Benchmark for TiIrGe (Pnma)

Debye temperature. Calculations give 363.5 K with PBEsol, 295.5 K with MACE-MPA-0 (machine-learned potential) and 361 K with r2SCAN. In the lab it is 399 K (polycrystal, calorimetric, T^3 term of low-temperature specific heat).

Superconducting temperature. Calculations give 8.8 K with anisotropic Eliashberg theory in r2SCAN and 6 K with anisotropic Eliashberg theory in PBEsol. Experiment gives 2.24 K (roughly, by resistivity, susceptibility and heat capacity, on a polycrystal).

Electron-phonon coupling. Calculations give 0.8 with linear response in PBEsol. Measurements give 0.48 (polycrystal, by McMillan's formula, McMillan formula from Tc and Debye temperature).

Band gap. Calculations give 0.00 eV with HISS, 0.00 eV with r2SCAN, 0.00 eV with BEEF-vdW, 0.00 eV with LDA+SOC, 0.00 eV with LDA, 0.00 eV with MS-B86bl, 0.00 eV with LAK, 0.00 eV with PBEsol, 0.00 eV with r2SCAN+SOC, 0.00 eV with r2SCAN+rVV10, 0.00 eV with MS0, 0.00 eV with mBEEF, 0.00 eV with LDA (VWN) and 0.00 eV with HSE06. Measurements give 0 eV (a metal, no gap).